DFT results

Crystal; Symmetry; Case; Method; Remark; Result; experiment
cubic Pb2Rh; Fm-3m, cubic; -; WC; -; mean atomic volume 23.8 Å³/atom; Pb2Rh (I4/mcm): volume 21.64 Å³/atom (diffraction)
rhombohedral Ru2Ta2W3; R-3m, rhombohedral; -; HISS; -; mean density of states in a window of roughly ±0.2 eV centred on EF 0.518 states/eV per atom; -
tetragonal AsB3N2; I-4m2, tetragonal; 5 GPa; PBEsol; -; "lowest ω_opt(Γ) (< 0 if imaginary) 254.2 cm^-1; direction-averaged lattice contribution to the thermal conductivity at 300 K 136.2 W/m·K; κ_lat ⊥ c at 300 K 164.4 W/m·K; orientation-averaged phonon thermal conductivity at 300 K for isotopically pure material 142.2 W/m·K"; -
rhombohedral GePt2SiTi2; R3m, rhombohedral; -3% biaxial strain parallel to (0001), zero out-of-plane strain; DSH+SOC; -; theoretical energy band gap 1.38 eV; -
trigonal Cd3S2Se4Zn3; P3m1, trigonal; uniaxially strained by +1.6% along [1-100], zero transverse strain; HSE06; without LO-TO splitting; highest phonon wavenumber at q = 0 (without LO–TO splitting) 315 cm^-1; -
monoclinic B2CMg2; C2/m, monoclinic; -; r2SCAN; -; "isotropic aggregate VS 3.441 km s⁻¹; Debye temperature from elastic wave velocities 487.8 K"; -
cubic F6MnNbRb2; Fm-3m, cubic; -; TPSSh; -; theoretical energy band gap 1.63 eV; -
γ-TiAl; P4/mmm; -; MS2; -; "mean density of states in a window of roughly ±0.2 eV centred on EF 0.789 states/eV per atom; avg. Fermi velocity vF 4.042 10⁵ m/s"; -
trigonal Cd3SeTe5Zn3; P3m1, trigonal; -; PET-MAD-S 1.6+D3(BJ) (machine-learned potential); -; "elastic modulus C44 13.97 GPa; Hill-averaged Poisson ratio 0.329; speed of sound (longitudinal, polycrystalline) 3.449 km s⁻¹; isotropic aggregate VS 1.743 km s⁻¹; Debye temperature from elastic wave velocities 186.8 K"; -
Sc3IrGa2Al3; P-62m; -; PET-OMat-S (machine-learned potential); -; lowest ω_opt(Γ) (< 0 if imaginary) 120.2 cm^-1; -
monoclinic Al5AsGaSb5; Cm, monoclinic; -; r2SCAN; -; hole effective mass mh* harmonically averaged over directions 0.189 m_0; -
orthorhombic Ba2GeZn; Amm2, orthorhombic; -; PBEsol; -; mean atomic volume 32.4 Å³/atom; -